Simulation summary

formula	symmetry	system	functional	remark	net magnetization [Bohr magnetons per atom]	expt.
tetragonal CoPt3	No. 139	-	PBEsol+SOC	-	0.6	Co0.25Pt0.75 (Pm-3m): saturation moment per atom = 0.61 μB
trigonal Ni2Mn	No. 164	-	DFT (PBEsol)	not the ground state	1.1	-
Sr2HfIrO6	C2/m	-	r²SCAN+D3(BJ)	-	0.1	-
Ti2Si2O7	C2/m	+2.25% uniaxial strain along [010]	hybrid DFT (HSE06)	-	0.2	-
monoclinic MgVSe2	No. 12	-	Hartree-Fock	-	0.0	-
monoclinic Mn2Fe3Co2Pt	No. 12	-	DFT (PBEsol)	-	2.2	-
B2 CoSi	-	-1% strain applied along the [111] axis	OFR2	-	0.3	-
tetragonal WCo4	No. 87	-	r²SCAN+rVV10	-	1.1	-
tetragonal YFeB	No. 129	+3% biaxial strain parallel to (001)	PBEsol+SOC	-	0.0	-
tetragonal CrCo3	No. 139	-1% biaxial strain parallel to (001)	DFT (PBEsol)	doubtful	0.4	-
rock-salt CoO	No. 225	biaxially strained by +1.6% in the (110) plane, cell otherwise fixed	SOGGA	not the ground state	1.4	-
cubic ZrMnRhGe	No. 216	lattice parameters set to TiMnRhGe values	BEEF-vdW	-	0.0	-
FeCoSi	Pnma	at 10 GPa	DFT (r2SCAN)	-	1.0	-
orthorhombic Fe6Mn5Ni	No. 71	lattice parameters set to Fe6Pt5Ni values	DFT (PBEsol)	doubtful: the run may have ended in a false, metastable or unconverged electronic or spin state	2.6	-
Co2CuAl	P4/mmm	-	DFT (r2SCAN)	doubtful: it relaxed to a cell whose proportions differ from the given one's by over 8%	0.8	-
MnPdP	P4/nmm	-	r²SCAN+rVV10	-	1.3	-